First-principles data

1. Cd2B in P-3m1, trigonal: SCAN+rVV10 ΔEf 0.27 eV atom⁻¹
2. YMn2SiP in I4mm, tetragonal: LDA density of states within about 0.2 eV of the Fermi energy 0.577 states/eV per atom, near-EF spin polarization -17.34 %, largest local magnetic moment (spin contribution) 1.760 μB
3. Si2GeSn in R3m, rhombohedral, (0001) plane strained biaxially by +1.6%: HSE06 calculated bandgap 0.39 eV
4. MoIr3 in P63/mmc, hexagonal: MACE-MPA-0 (machine-learned potential) ΔEf -0.32 eV atom⁻¹
5. CaGe in Cmcm, orthorhombic, (001) plane strained biaxially by +3%: MACE-MPA-0 (machine-learned potential) total energy per atom referenced to zero strain 13.06 meV atom⁻¹, half-trace of the in-plane stress tensor (compression negative) 2.629 GPa
6. InGa3As3N in Pm, monoclinic, uniaxial strain ∥ [001]: +3.6%: N12 (remark: without LO-TO splitting) top zone-centre optical mode 546 1/cm
7. AuPd in P-6m2, hexagonal: PBEsol density of states within about 0.2 eV of the Fermi energy 0.643 states/eV per atom, average Fermi velocity 5.163 10⁵ m/s, Drude ħω_p (rms average over x, y and z) 5.905 eV, in-plane Drude plasma frequency 6.280 eV, Drude ħω_p (c-axis component) 5.071 eV, ρ × λ (directional average) 8.865 10⁻¹⁶ Ω m²
8. Sc3AlN4 in Pm-3m, cubic, (001) plane strained biaxially by +4.5%: HSE06 crystal density 3.958 g/cm^3, avg. NN distance rNN 2.152 angstrom, minimum first-shell distance around N 2.152 angstrom, maximum first-shell bond length around nitrogen 2.305 angstrom, strain perpendicular to the (001) plane -2.437 %
9. LaZr3N4 in Pm-3m, cubic: LDA (remark: without LO-TO splitting) top zone-centre optical mode 587 1/cm
10. fcc iridium, uniaxial strain ∥ [111]: -0.75%: r²SCAN electron-phonon resistivity at 300 K 4.6 uOhm cm [experiment: unstrained Ir (Fm-3m): resistivity 5.1 μΩ cm (295 K, residual resistivity subtracted)]
11. Sn2GeSi9 in P3m1: SevenNet-l3i5 (machine-learned potential) (remark: without LO-TO splitting) top zone-centre optical mode 428 1/cm
12. Al7NP3As3 in R3m: PET-OMat-S+D3(BJ) (machine-learned potential) ΔEf -0.46 eV atom⁻¹
13. Sr2K2NiO2Te2 in I4/mmm, tetragonal: HSE06 (remark: not the ground state) net magnetic moment μ 0.22 μ_B/atom
14. Mg2Zn2S3Te in Amm2, orthorhombic, at 2 GPa: HSE06 maximum first-shell bond length around sulfur 2.490 angstrom, relative volume change -3.220 %
15. Ga2Al4P3As3 in Pmm2, orthorhombic: TASK (remark: doubtful) me* 0.36 m0
16. CsGaH4 in F-43m, cubic: PBEsol+D3(BJ) calculated Eg^dir 4.426 eV
17. Cd6S2Te3Se in Cm: r²SCAN volume per atom 30.7 A^3/atom
18. SnB2TiO6 in R-3, rhombohedral, (11-20) plane strained biaxially by +1.6%: r²SCAN calculated Eg^dir 2.375 eV
19. AgTeO in P1, triclinic, (001) plane strained biaxially by -1%: HSE12 calculated Eg^dir 2.211 eV
20. SnGeSi4 in Cm, monoclinic: HSE06 calculated bandgap 0.84 eV
21. Ge4S2SeTe in Cm, monoclinic: TASK me* 0.16 m0
22. Cu3Au-type Pt3Pb: LDA lowest optical-branch frequency at the BZ center (negative for an imaginary mode) 85.88 1/cm
23. CaZn2P2 in P-3m1, +1.5% uniaxial strain along [11-20]: PET-MAD-S 1.6 (machine-learned potential) average κL at 300 K 6.019 W m⁻¹ K⁻¹, in-plane (⊥ c) lattice thermal conductivity at 300 K 6.622 W m⁻¹ K⁻¹, c-axis lattice thermal conductivity at 300 K 4.816 W m⁻¹ K⁻¹, lattice thermal conductivity (κxx + κyy + κzz)/3 at 300 K with one isotope per element 6.243 W m⁻¹ K⁻¹ [experiment: unstrained CaZn2P2 (P-3m1): thermal conductivity 3.3 W/(m K) (295 K, experimental lattice thermal conductivity)]
24. NiAg2In in I4/mmm, tetragonal: optB86b-vdW density of states within about 0.2 eV of the Fermi energy 0.449 states/eV per atom